At the PBEsol level, BaCu2S2 (I4/mmm) (-2% uniaxial strain along [100]) shows an atomic volume of 18.1 Å^3/atom. Measurements on unstrained BaCu2S2 (Pnma) find a volume of 19.51 Å³/atom (diffraction).
At the RPBE level, rhombohedral RuCo (R-3m, rhombohedral) (remark: not the ground state; doubtful: it includes the strain energy of another functional's geometry) shows a ΔE<sub>f</sub> of 0.23 eV atom⁻¹.
According to LDA, Zn2PF (R-3m) has a near-Fermi-level density of states (DOS, window half-width ≈ 0.2 eV) of 0.188 states/eV per atom and a mean carrier speed at the Fermi energy of 5.564 10⁵ m/s.
According to SevenNet-l3i5 (machine-learned potential), indium gallium aluminum phosphide (InGaAl4P6) (C222, no. 21) (ε = +1.5% along [010], all other strain components zero) has a strain energy per atom of 1.642 meV atom⁻¹ and a tension-positive uniaxial stress of 1.607 GPa.
According to PBE, rhombohedral Fe<sub>3</sub>Au<sub>3</sub>O<sub>8</sub> (R32, rhombohedral) (-2% biaxial strain in the (0001) plane) has an out-of-plane strain normal to (0001) of 2.656 %.
At the PBEsol level, a 2D slab of CrI<sub>3</sub> shows an electron affinity χ of 4.41 eV.
According to MACE-MPA-0+D3(BJ) (machine-learned potential), Ga6P4SbAs (Cm) has an atomic volume of 21.9 Å^3/atom.
According to PBE, Mg3CdZn4O8 (Pm) (at 12 GPa) has a longest O–X distance (X = first-shell neighbor) of 2.208 angstrom and a ΔV/V<sub>0</sub> of -8.143 %.
At the WC level, monoclinic HfNb<sub>3</sub>Si<sub>3</sub>Ge (Pm, monoclinic) (-0.5% uniaxial strain along [010]) shows a near-Fermi-level density of states (DOS, window half-width ≈ 0.2 eV) of 0.574 states/eV per atom.
At the SevenNet-l3i5 (machine-learned potential) level, orthorhombic ordered Ba<sub>0.5</sub>Sr<sub>0.5</sub>RuO<sub>3</sub> (Imm2, orthorhombic) (+1% biaxial strain in the (001) plane) shows a strain energy per atom of 1.973 meV atom⁻¹ and an avg. in-plane stress (+ = tension) of 2.414 GPa.
According to PBEsol, CrPbSTe (R3m) (remark: not the ground state) has a net magnetization of 0.70 μ_B/atom.
According to PBE, rhombohedral ordered Cd<sub>0.5</sub>Zn<sub>0.5</sub>O (R3m, rhombohedral) (remark: doubtful: the gap is so narrow that the bands may be crossed or inverted) has a computed lowest direct band-gap energy E<sub>dir</sub> of 0.027 eV.
According to PBEsol, rhombohedral ordered Hf<sub>0.6</sub>Zr<sub>0.4</sub>C (R-3m, rhombohedral) has a near-Fermi-level density of states (DOS, window half-width ≈ 0.2 eV) of 0.148 states/eV per atom.
According to r2SCAN, trigonal TiNb<sub>3</sub>Si<sub>2</sub>C<sub>6</sub> (P3m1, trigonal) has an atomic volume of 12.8 Å^3/atom.
According to PBEsol, a sheet of InGaTe2 (remark: doubtful) has an electron affinity χ of 4.03 eV.
According to r2SCAN, cubic Ni (Fm-3m, cubic) has a net magnetization of 0.72 μ_B/atom. Experiment gives Ni (Fm-3m) a saturation moment per atom of 0.6 μB (bulk value).
According to AM05, Pb3SnHf2O9 (P4/mmm) (remark: doubtful) has an electron effective mass of 0.28 mₑ.
At the r2SCAN level, LaIr3Si2 (P6/mmm) (remark: doubtful: it includes the strain energy of another functional's geometry) shows a ΔE<sub>f</sub> of -0.99 eV atom⁻¹.
At the PBE level, hexagonal WN (P6<sub>3</sub>/mmc, hexagonal) shows a near-Fermi-level density of states (DOS, window half-width ≈ 0.2 eV) of 0.320 states/eV per atom.
According to PBE, AlTaO4 (P-4m2) has an atomic volume of 10.0 Å^3/atom. Experiment gives AlTaO4 (C2/m) a volume of 11.73 Å³/atom (diffraction).
At the PBE0@PBE level, monoclinic GaAl<sub>2</sub>P<sub>3</sub> (Cm, monoclinic) (+1.5% uniaxial strain along [001]) shows a computed electronic band gap of 2.97 eV.
At the PBE level, trigonal TiSSe (P3m1, trigonal) shows a DOS(E<sub>F</sub>) of 0.245 states/eV per atom and a mean carrier speed at the Fermi energy of 3.521 10⁵ m/s.
At the PBEsol level, cubic Rb<sub>3</sub>In (Fm-3m, cubic) (at 6 GPa) shows an atomic volume of 33.9 Å^3/atom.
At the MS2 level, body-centered cubic Co shows a near-Fermi-level density of states (DOS, window half-width ≈ 0.2 eV) of 0.860 states/eV per atom, a mean carrier speed at the Fermi energy of 5.237 10⁵ m/s, an electron spin polarization in an energy window around E<sub>F</sub> of -66.89 % and a highest spin magnetic moment among all atomic sites of 1.907 μB. Measurements on Co (Im-3m) find an ordered moment of 1.7 μB (film, for Co).
According to PBE, Cs<sub>2</sub>SnI<sub>6</sub> double perovskite (-1.5% uniaxial strain along [111]) (remark: doubtful: the gap is so narrow that the bands may be inverted) has an electron effective mass of 0.25 mₑ.
At the HSE06 level, tetragonal Cu<sub>2</sub>PbGeS<sub>4</sub> (I-4, tetragonal) (-2.4% biaxial strain in the (001) plane) shows a computed electronic band gap of 1.41 eV. When unstrained Cu2PbGeS4 (P31) is measured, the band gap is 1.55 eV (powder, diffuse reflectance).
According to PBEsol, orthorhombic MgAl<sub>2</sub>ZrO<sub>6</sub> (Imm2, orthorhombic) (remark: without LO-TO splitting) has a highest optical phonon frequency at Γ of 760 cm⁻¹.
According to vdW-DF-cx, HfCl4 (P2/c) has an atomic volume of 26.9 Å^3/atom. In the lab, it shows a volume of 27.35 Å³/atom (diffraction).
At the WC level, tetragonal ordered AlP<sub>0.8</sub>As<sub>0.2</sub> (I-4m2, tetragonal) (remark: doubtful) shows an electron effective mass of 0.33 mₑ.
At the PBE level, cubic TiMoRe<sub>2</sub> (Fm-3m, cubic) (-3% biaxial strain in the (110) plane) shows an atomic volume of 14.7 Å^3/atom.
At the PBEsol level, tetragonal TaCrN<sub>2</sub> (P4/mmm, tetragonal) (+1.5% biaxial strain in the (001) plane) shows an out-of-plane strain normal to (001) of -0.499 %.
At the HSE06 level, rhombohedral C<sub>3</sub>Si (R3m, rhombohedral) shows a computed lowest direct band-gap energy E<sub>dir</sub> of 4.165 eV.